Computed values

Ni in Fm-3m, #225; r2SCAN meta-GGA; elastic constant C12: 174.2 GPa; elastic constant C44: 150.0 GPa; largest on-site spin moment: 0.787 Bohr magnetons; ν_VRH: 0.286; longitudinal wave velocity of the polycrystalline aggregate: 6.300 km/s; polycrystalline shear wave velocity: 3.450 km/s [lab value: C12 155 GPa (single crystal, mean of published measurements), C44 123 GPa (single crystal, mean of published measurements), ordered moment 0.6 μB (for Ni, reduced to saturation at 0 K), Poisson's ratio 0.3 (fcc, 298 K), longitudinal speed of sound 6040 m/s (298 K), transverse speed of sound 2.972 km/s (commercially pure)]
Co in Fm-3m; DFT (PBEsol); elastic constant C12: 192.5 GPa; elastic constant C44: 162.4 GPa; largest on-site spin moment: 1.612 Bohr magnetons; ν_VRH: 0.293; longitudinal wave velocity of the polycrystalline aggregate: 6.421 km/s; polycrystalline shear wave velocity: 3.473 km/s [lab value: C12 160 GPa (298 K), C44 92 GPa (298 K), Poisson's ratio 0.337 (β (fcc), 298 K); Co (P63/mmc): transverse speed of sound 3.1 km/s (293 K); Co (cubic close-packed (fcc), nanocrystalline, Fm-3m): ordered moment 1.8 μB (film, 21.6 nm, for Co, 300 K, SQUID magnetometry); Co (fcc + hcp): longitudinal speed of sound 5.749 km/s (polycrystal, cast, mixed 33% fcc and 67% hcp)]